{"formula": "Magnéli phase V4O7", "xc": "revTPSS", "volume [Å³/atom]": 10, "lab value": "volume 9.82 Å³/atom (diffraction)"}
{"formula": "marcasite-type FeSe2", "sg": "Pnnm", "xc": "GGA-PBE", "spin moment of Fe [μB]": 0.00}
{"formula": "alpha-Cs3Sb2Cl9", "sg": "P321", "xc": "LDA", "calculated band gap [eV]": 2.0, "lab value": "optical gap 2.86 eV (single crystal, 295 K, UV-vis absorption edge)"}
{"formula": "NiCO3", "sg": "R-3c", "xc": "r²SCAN", "cohesive energy [eV per atom]": 5.57}
{"formula": "KCN", "sg": "Pmmn", "xc": "SCAN", "lattice constant a [Å]": 4.176, "lattice constant b [Å]": 6.033, "lattice constant c [Å]": 5.275, "lab value": "a = 4.187 Å (45 K, time-of-flight neutron powder diffraction, on the paper's own axes)"}
{"formula": "Dy2O3", "sg": "Ia-3", "xc": "rVV10", "formation energy [eV/atom]": -3.8, "lab value": "formation enthalpy -445.8 kcal/mol (298 K, combustion calorimetry)"}
{"formula": "topaz-OH (Al2SiO4(OH)2)", "sg": "Pnma", "xc": "vdW-DF-cx", "lattice constant a [Å]": 9.000, "lattice constant b [Å]": 8.555, "lattice constant c [Å]": 4.677}
{"formula": "almandine garnet Fe3Al2Si3O12", "xc": "revPBE", "volume [Å³/atom]": 10, "lab value": "volume 9.57 Å³/atom (293 K, diffraction)"}
{"formula": "perovskite KNiF3", "sg": "Pm-3m", "xc": "optB88-vdW", "lattice constant a [Å]": 4.020, "lab value": "a = 4.013 Å (E2_1 (perovskite type))"}
{"formula": "olivine LiFePO4", "xc": "GGA-PBE", "volume [Å³/atom]": 11, "lab value": "volume 10.41 Å³/atom (diffraction)"}
{"formula": "orthorhombic SiS2", "sg": "Ibam", "xc": "rVV10", "calculated least direct gap [eV]": 2.76}
{"formula": "PtSe2", "sg": "P-3m1", "case": "on the r2SCAN structure", "xc": "PBE0", "remark": "it relaxed far from the starting structure", "calculated least direct gap [eV]": 1.86}
{"formula": "Nowotny–Juza LiZnN", "xc": "HSE", "calculated least direct gap [eV]": 1.88, "lab value": "band gap 1.91 eV (at an unstated temperature)"}
{"formula": "α-YAl3", "xc": "r²SCAN+D3", "lattice constant a [Å]": 6.239, "lattice constant c [Å]": 4.571, "lab value": "a = 6.276, c = 4.582 Å (Ni3Sn type, single crystal, X-ray diffraction)"}
{"formula": "α-Bi2O3", "xc": "LAK", "formation energy [eV/atom]": -1.3, "lab value": "formation enthalpy -573.9 kJ/mol (α (bismite), 298 K)"}
{"formula": "cubic GaMo4S8", "xc": "r²SCAN+rVV10", "spin moment of Mo [μB]": 0.18}